Q: What does r²SCAN+U give for NiMn2O6 [No. 162]?
A: The maximum atomic magnetic moment μ_max is 2.68 μB, the magnetisation μ0M is 0.71 T and the energy change from FM to the most stable non-FM ordering is 1 meV per magnetic atom.

Task: estimate the r²SCAN+rVV10 result for Ni3UO6 [R-3].
Answer: maximum atomic magnetic moment μ_max 1.61 μB, magnetisation μ0M 0.00 T and energy change from FM to the most stable non-FM ordering -2.5 meV per magnetic atom

Task: estimate the r²SCAN result for UCrB4 [No. 55].
Answer: maximum atomic magnetic moment μ_max 1.37 μB, magnetisation μ0M 0.00 T, spin polarization ratio at the Fermi energy (absolute value) 0.0 % and energy change from FM to the most stable non-FM ordering -40 meV per magnetic atom

Q: What does r²SCAN give for GdPa4N5 [No. 129]?
A: The maximum atomic magnetic moment μ_max is 6.91 μB, the magnetisation μ0M is 0.00 T and the energy change from FM to the most stable non-FM ordering is -9 meV per magnetic atom.

Q: What does r²SCAN give for Ca3Fe2Si3O12 [Ia-3d]?
A: The maximum atomic magnetic moment μ_max is 3.99 μB, the magnetisation μ0M is 0.00 T and the energy change from FM to the most stable non-FM ordering is -10 meV per magnetic atom.

Task: estimate the r²SCAN result for Nb5O11 [No. 115].
Answer: maximum atomic magnetic moment μ_max 0.63 μB, magnetisation μ0M 0.11 T, spin polarization ratio at the Fermi energy (absolute value) 48 % and energy change from FM to the most stable non-FM ordering 154 meV per magnetic atom

Task: estimate the r²SCAN+U+rVV10 result for CrRuBr6 [No. 146].
Answer: maximum atomic magnetic moment μ_max 2.92 μB, magnetisation μ0M 0.00 T and energy change from FM to the most stable non-FM ordering -7.2 meV per magnetic atom

Q: What does HSE give for CaN [No. 12]?
A: The maximum atomic magnetic moment μ_max is 0.27 μB, the magnetisation μ0M is 0.00 T and the energy change from FM to the most stable non-FM ordering is -121 meV per magnetic atom.

Q: What does GGA-PBE give for schreibersite (Fe2NiP)?
A: The maximum atomic magnetic moment μ_max is 2.26 μB, the magnetisation μ0M is 1.11 T, the spin polarization ratio at the Fermi energy (absolute value) is 30 % and the energy change from FM to the most stable non-FM ordering is 25 meV per magnetic atom.

Q: What does r²SCAN+U give for Ca2MnO3 [No. 12]?
A: The maximum atomic magnetic moment μ_max is 4.34 μB, the magnetisation μ0M is 0.00 T and the energy change from FM to the most stable non-FM ordering is -5 meV per magnetic atom.

Task: estimate the r²SCAN+U result for TbMnWO6 [No. 14] (remark: 4f moments left out).
Answer: maximum atomic magnetic moment μ_max 3.24 μB, magnetisation μ0M 0.44 T and energy change from FM to the most stable non-FM ordering 1 meV per magnetic atom

In the lab, EuMg2Bi2 (P-3m1) shows a saturation moment per atom of 1.36 μB (trigonal CaAl2Si2-type, single crystal, 2 K, SQUID magnetometry).
Q: What does r²SCAN give for EuMg2Bi2 [No. 164]?
A: The maximum atomic magnetic moment μ_max is 6.96 μB, the magnetisation μ0M is 0.00 T and the energy change from FM to the most stable non-FM ordering is -1 meV per magnetic atom.

Task: estimate the r²SCAN+U result for MgFeMo2O8 [No. 12] (remark: the magnetic order is undecided).
Answer: maximum atomic magnetic moment μ_max 3.46 μB and magnetisation μ0M 0.29 T

Task: estimate the GGA-PBEsol result for KLiMn2O5 [No. 1].
Answer: maximum atomic magnetic moment μ_max 2.28 μB, magnetisation μ0M 0.00 T and energy change from FM to the most stable non-FM ordering -32 meV per magnetic atom

Task: estimate the PBE+U result for GaCrVO4 [Imma].
Answer: maximum atomic magnetic moment μ_max 2.45 μB, magnetisation μ0M 0.00 T and energy change from FM to the most stable non-FM ordering -119 meV per magnetic atom

In experiments on Mn4N (Pm-3m), the ordered moment is 3.9 μB (for Mn, corner Mn site) and the saturation magnetisation is 0.23 T (cubic, 298 K).
Task: estimate the GGA-PBE result for epsilon-tetramanganese nitride.
Answer: maximum atomic magnetic moment μ_max 3.13 μB, magnetisation μ0M 0.37 T, spin polarization ratio at the Fermi energy (absolute value) 53 % and energy change from FM to the most stable non-FM ordering -19 meV per magnetic atom

Q: What does GGA-PBE give for Ni5CuTe2 [No. 139]?
A: The maximum atomic magnetic moment μ_max is 0.10 μB, the magnetisation μ0M is 0.04 T, the spin polarization ratio at the Fermi energy (absolute value) is 13 % and the energy change from FM to the most stable non-FM ordering is 0.0 meV per magnetic atom.

Task: estimate the r²SCAN result for AgMnSeI [No. 9].
Answer: maximum atomic magnetic moment μ_max 4.23 μB, magnetisation μ0M 0.00 T and energy change from FM to the most stable non-FM ordering -65 meV per magnetic atom

Q: What does r²SCAN give for Eu2H2ICl [No. 129]?
A: The maximum atomic magnetic moment μ_max is 6.72 μB, the magnetisation μ0M is 1.23 T, the spin polarization ratio at the Fermi energy (absolute value) is 100 % and the energy change from FM to the most stable non-FM ordering is 2 meV per magnetic atom.

Q: What does r²SCAN give for CsV3Bi4Te [No. 191]?
A: The maximum atomic magnetic moment μ_max is 1.90 μB and the spin polarization ratio at the Fermi energy (absolute value) is 4 %.

Q: What does r²SCAN+U+rVV10 give for MnCl2 (manganese chloride) [No. 224]?
A: The maximum atomic magnetic moment μ_max is 4.31 μB, the magnetisation μ0M is 0.00 T and the energy change from FM to the most stable non-FM ordering is -49 meV per magnetic atom.

Q: What does r²SCAN+U give for CsFeUO5 [No. 164]?
A: The maximum atomic magnetic moment μ_max is 3.65 μB, the magnetisation μ0M is 0.00 T and the energy change from FM to the most stable non-FM ordering is -135 meV per magnetic atom.

Task: estimate the r²SCAN+U result for VO2 (vanadium dioxide) [No. 190].
Answer: maximum atomic magnetic moment μ_max 0.78 μB, magnetisation μ0M 0.20 T and energy change from FM to the most stable non-FM ordering 10 meV per magnetic atom

Q: What does r²SCAN give for YCr2O6 [No. 162]?
A: The maximum atomic magnetic moment μ_max is 1.48 μB, the magnetisation μ0M is 0.35 T, the spin polarization ratio at the Fermi energy (absolute value) is 100 % and the energy change from FM to the most stable non-FM ordering is 30 meV per magnetic atom.

Task: estimate the r²SCAN result for Sr4CrOsTc2O12 [No. 4].
Answer: maximum atomic magnetic moment μ_max 2.22 μB, magnetisation μ0M 0.00 T and energy change from FM to the most stable non-FM ordering -309 meV per magnetic atom

Task: estimate the r²SCAN+U result for FrMnF6 [Pbca] (remark: the magnetic order is undecided).
Answer: maximum atomic magnetic moment μ_max 1.85 μB, magnetisation μ0M 0.16 T and energy change from FM to the most stable non-FM ordering 0.0 meV per magnetic atom

Q: What does r²SCAN give for NaV2Br2Cl4 [No. 34]?
A: The maximum atomic magnetic moment μ_max is 2.21 μB, the magnetisation μ0M is 0.28 T, the spin polarization ratio at the Fermi energy (absolute value) is 100 % and the energy change from FM to the most stable non-FM ordering is 12 meV per magnetic atom.

Q: What does r²SCAN+U give for SrLaV2O6 [No. 1]?
A: The maximum atomic magnetic moment μ_max is 1.34 μB, the magnetisation μ0M is 0.00 T and the energy change from FM to the most stable non-FM ordering is -5.8 meV per magnetic atom.

Q: What does r²SCAN+rVV10 give for Rb2Mn3Se4 [Ibam]?
A: The maximum atomic magnetic moment μ_max is 4.20 μB, the magnetisation μ0M is 0.00 T and the energy change from FM to the most stable non-FM ordering is -266 meV per magnetic atom.

Task: estimate the GGA-PBE result for BiU2N2 [No. 139].
Answer: maximum atomic magnetic moment μ_max 1.24 μB, magnetisation μ0M 0.37 T, spin polarization ratio at the Fermi energy (absolute value) 91 % and energy change from FM to the most stable non-FM ordering 18 meV per magnetic atom

Experimentally, NiCl2 (CdCl2 type, R-3m) has an ordered moment of 2.11 μB (for Ni).
Q: What does r²SCAN+U+rVV10 give for NiCl2 (nickel(II) chloride) [No. 58]?
A: The maximum atomic magnetic moment μ_max is 1.66 μB, the magnetisation μ0M is 0.00 T and the energy change from FM to the most stable non-FM ordering is -42 meV per magnetic atom.

Q: What does r²SCAN give for Mn3SbTe2 [No. 194]?
A: The maximum atomic magnetic moment μ_max is 4.31 μB, the magnetisation μ0M is 0.33 T, the spin polarization ratio at the Fermi energy (absolute value) is 83 % and the energy change from FM to the most stable non-FM ordering is -72.6 meV per magnetic atom.